K3TmSi2O7 (P63/mcm): theory against experiment

### Volume
| source | value | notes |
|---|---|---|
| r2SCAN | 15.11 Å³/atom | calculated |
| measured | 15.24 Å³/atom | diffraction |